DFT results

Formula; Space group; System; Functional; Remark; Result; experimental value
CaO8Ti4; #2; -; r²SCAN+U+rVV10; -; "largest atomic moment 0.64 μB; magnetisation 0.00 T; lead of parallel spins over the best other order -3 meV per magnetic atom"; -
RhPt3Si2; P-4m2; -; r2SCAN; -; net moment 0.00 μB per atom; -
As2GeTe4; #186; -; HSE06; -; calculated band gap 0.00 eV; -
HgMo3Nb3; #129; -; r2SCAN; -; "shear modulus 46 GPa; Young's modulus 126 GPa"; -
ZrOsTe; F-43m; (110) surface; r2SCAN; -; surface energy 1.43 J/m²; -
O9Si4Sr; #4; -; PBE0; -; calculated band gap 7.32 eV; -
antiperovskite Fe3RhN; Pm-3m; -; r2SCAN; -; energy of formation -0.14 eV per atom; -
NiO3Ti; #161; -; HSE06; -; calculated band gap 4.17 eV; -
CuHfSb2; #122; (211) facet; r²SCAN+rVV10; perhaps lowered by a distortion; surface energy 0.17 J/m²; -
CrSi; P4/nmm; -; r2SCAN; -; "shear modulus 157 GPa; Young's modulus 384 GPa"; CrSi (P213): Young's modulus 269.78 GPa
Ag3Cd2In13Ni6; #156; -; r2SCAN; -; net moment 0.00 μB per atom; -
Mn2CoSn; Imm2; -; r2SCAN; -; volume 15.1 Å³ per atom; -
F36KNa11Rh6; #1; -; r2SCAN; -; volume 14.4 Å³ per atom; -
Ba4O6Sn; #167; (11-20) facet; r2SCAN; -; surface energy 0.67 J/m²; -
Mg2Si; #225; H interstitial (H_i); r2SCAN; -; "volume that one added H atom takes up 1.5 Å³; change of the cell's net moment with one H atom added 0.00 μB"; -
Nb4O5; #87; (130) facet; r2SCAN; -; work function 2.95 eV; -
MgNiGa2; Cmcm; -; r2SCAN; -; bulk modulus 95 GPa; -
Al; #213; (110) facet; RPBE; -; adsorption energy of O by RPBE -1.44 eV; -
CaO6TeTi; #149; (0001) facet; r2SCAN; may be polar; surface energy 2.11 J/m²; -
Fe2MnSi3; #65; (151) facet; r2SCAN; -; work function 4.50 eV; -
Cl3GaNi12Te20; #164; -; vdW-DF-cx; -; volume 23.5 Å³ per atom; -
Al7I5Te8; #1; -; r²SCAN+rVV10; -; net moment 0.00 μB per atom; -
As7Re3; #229; without spin polarization; r²SCAN+rVV10; -; volume 16.9 Å³ per atom; As7Re3 (Im-3m): volume 16.55 Å³/atom (diffraction)
CsRb3V4F12; Im-3m; -; r²SCAN+U; -; volume 14.9 Å³ per atom; -
Li2Mg3Ni; P-3m1; (10-12) surface, no spin; r2SCAN; -; work function 3.03 eV; -
B6MoNi20Zn2; #216; -; r2SCAN; -; net moment 0.00 μB per atom; -
K3Er2(PO4)3; C2/c; -; r2SCAN; -; energy of formation -2.96 eV per atom; -
Cu3PS4; #31; -; HSE06; -; calculated band gap 2.24 eV; -
BiCuO2; #15; -; r²SCAN+U+rVV10; -; energy of formation -1.00 eV per atom; -
CsHf3N5Sc; #160; without spin polarization; r²SCAN+rVV10; -; volume 13.6 Å³ per atom; -
LiBa2AgTe2F2; P-4m2; -; HSE06; -; energy of formation -2.33 eV per atom; -
chalcopyrite As2SiZn; -; -; HSE06 with spin-orbit coupling where it matters, at 300 K; -; density-of-states mass of the holes in HSE06 0.34 mₑ; -